C6H10Cl2N2 (P-1): calculated and measured properties

Volume
- calculated, r2SCAN+rVV10: 9.8 Å³/atom
- measured: 10.32 Å³/atom (293 K, diffraction)